Simulation summary

1. pyrochlore Y<sub>2</sub>Ru<sub>2</sub>O<sub>7</sub>, uniaxial strain ∥ [001]: -0.5%: HSE06 (remark: doubtful: the cells may be in different spin or electronic states, so their differences needn't come from the stated change) largest local magnetic moment (spin contribution) 0.066 Bohr magnetons; vs experimental value: unstrained Y2Ru2O7 (cubic pyrochlore, Fd-3m): ordered moment 1.36 μB (for Ru, neutron powder diffraction)
2. Ni<sub>2</sub>ZrSnO<sub>6</sub> in R3, AFM stacking of FM (0001) layers: PBEsol+SOC largest local magnetic moment (spin contribution) 1.413 Bohr magnetons, magnitude of the largest atomic orbital magnetic moment 0.133 Bohr magnetons
3. MnV<sub>5</sub>B<sub>8</sub> in C2, -1% (100) biaxial strain: HSE06 (remark: doubtful) largest local magnetic moment (spin contribution) 2.952 Bohr magnetons
4. ε-Fe<sub>3</sub>N, UUDD spin arrangement: WC largest local magnetic moment (spin contribution) 1.724 Bohr magnetons, ΔE vs. the FM-start solution 82.55 meV per Fe atom; vs experimental value: Fe3N (P6322): ordered moment 2 μB (powder, for Fe, SQUID magnetometry)
5. Cs<sub>2</sub>RbCuF<sub>6</sub> in Fm-3m: r²SCAN largest local magnetic moment (spin contribution) 1.154 Bohr magnetons
6. MnTe in I-4m2: r²SCAN-L largest local magnetic moment (spin contribution) 4.269 Bohr magnetons; vs experimental value: MnTe (NiAs type, P63/mmc): ordered moment 5 μB (for Mn)
7. C<sub>4</sub>H<sub>12</sub>Br<sub>4</sub>FeP in F-43m, ε<sub>biax</sub> = +2% in the (001) plane, all other strains zero: r²SCAN+rVV10 largest local magnetic moment (spin contribution) 3.865 Bohr magnetons
8. FeCuC5N6O in I4mm, +0.8% biaxial strain in the (110) plane: r²SCAN largest local magnetic moment (spin contribution) 0.706 Bohr magnetons, strain energy 0.411 meV atom⁻¹, average in-plane normal stress (+ tensile, − compressive) 0.719 GPa